DFT results

| formula | space group | case | theory | remark | cell volume per atom [Å³ per atom] | expt. |
|---|---|---|---|---|---|---|
| PbGe2Si5 | Cm | - | r2SCAN | - | 22.8 | - |
| β-magnesium pyrophosphate | - | - | r2SCAN | - | 10.7 | volume 10.69 Å³/atom (diffraction) |
| Au (gold) | I4/mmm | - | r2SCAN | doubtful: it relaxed to a cell whose proportions differ from the given one's by over 8% | 17.7 | Au (Fm-3m): volume 16.88 Å³/atom (293 K, diffraction) |
| AgAlTe2 (silver aluminum telluride) | Pmn21 | - | MS1 | - | 30.6 | AgAlTe2 (I-42d): volume 29.31 Å³/atom (diffraction) |
| L12 InPt3 | - | - | LDA | - | 15.5 | volume 15.86 Å³/atom (diffraction) |
| Ca4LiN6P3 | Im-3m | - | SCAN | - | 14.6 | - |
| I3Rb2Tl | Immm | +1.5% isotropic strain within the (001) plane | HISS+SOC | - | 48.9 | - |
| NaBC | P63/mmc | - | PBEsol | - | 9.5 | - |
| SSeTlY | P-6m2 | under uniaxial strain of -3.6% in the [0001] direction | LC-ωPBE | - | 26.9 | - |
| PbSe2 (lead diselenide) | I4/mcm | - | PBEsol | - | 26.2 | - |
| Mg2STe | P3m1 | -1% uniaxial strain along [0001] | HSE06 | - | 27.7 | - |
| F | R-3m | at 4.5 GPa | HSE06+D3 | - | 11.9 | - |
| V2S5 (vanadium pentasulfide) | P21/m | -0.5% isotropic strain within the (001) plane | LDA | - | 18.7 | - |
| ordered In0.5Ga0.5As | P4/nmm | - | r2SCAN | - | 22.1 | - |
| ordered Ba0.5Ca0.5 | Fd-3m | - | PET-OMat-S (machine-learned potential) | - | 51.0 | - |
| CaO5V2 | Pmmn | - | PET-OMat-S (machine-learned potential) | - | 13.2 | - |
| MgNb2Rh3 | P4/mmm | - | PBEsol | - | 15.2 | - |
| BaBi2Mg2 | I4/mmm | - | r2SCAN | - | 32.6 | BaBi2Mg2 (P-3m1): volume 33.63 Å³/atom (diffraction) |
| AsNiSc2 | Amm2 | -3% isotropic strain within the (001) plane | SCAN+rVV10 | - | 16.7 | - |
| LaFe2Ge2 | I4/mmm | +1.6% uniaxial strain along [100] | PBEsol | - | 16.8 | - |
| Ba2PdRh | R3m | under uniaxial strain of +2.25% in the [1-100] direction | HSE06 | - | 38.4 | - |
| CPbSc3 | Pm-3m | - | LDA | - | 17.7 | - |
| Al5IrLa | P4/mmm | - | SCAN+rVV10 | - | 19.0 | - |
| ordered PbSnSe0.5Te1.5 | R3m | - | HSE06 | - | 32.1 | - |
| As2Ba4BrH | R-3m | - | PBEsol | - | 33.2 | - |
| RuTi2 | I4/mmm | - | vdW-DF3-opt1 | - | 14.8 | - |
| As2Ba3Br3PSr3 | Cm | +3.6% isotropic strain within the (010) plane | PBEsol | - | 35.8 | - |
| Br2CdCl2Rb2 | I4/mmm | - | WC | - | 33.1 | - |
| HfTiAg | P4/nmm | - | optB88-vdW | - | 18.7 | - |
| CHf3O2 | I4/mmm | - | r2SCAN | - | 12.1 | - |
| BaGeHIn | P3m1 | - | PBEsol | - | 22.9 | - |
| CuLa2Sr | P4mm | - | SG4 | - | 31.2 | - |